| Crystal | Symmetry | System | Functional | Atomic volume [A^3/atom] | experiment |
|---|---|---|---|---|---|
| Pb2SeTe | R-3m | - | PBE | 32.6 | - |
| Ga5AlN6 | R3 | ε_biax = -2.4% in the (0001) plane | PBEsol | 10.8 | - |
| CuFe | R-3m | - | EAM (force field) | 11.8 | - |
| cubic sodium tantalum oxide | - | - | LDA | 12.1 | volume = 12.15 Å³/atom (diffraction) |
| CsRbW4O12 | F-43m | - | LDA | 14.8 | - |
| HfMoN2 | P-6m2 | ε_biax = -1% in the (0001) plane | PET-MAD-S 1.6 (machine-learned potential) | 10.4 | - |
| Mo4S4SeTe3 | P3m1 | - | PBE+D3(BJ) | 19.9 | - |
| Sn3GeO8 | Immm | - | MACE-MPA-0 (machine-learned potential) | 11.8 | - |
| GaAlNSb | Pmc21 | - | PBEsol | 18.2 | - |
| diphosphorus pentaselenide | Fdd2 | - | PET-OMAD-S (machine-learned potential) | 28.0 | P2Se5 (P21/c): volume = 26.97 Å³/atom (295 K, diffraction) |
| MgZn5O6 | Cm | -0.75% biaxial strain in the (001) plane | PBEsol | 11.7 | - |
| InAl3P4 | R3m | - | PBE | 22.2 | - |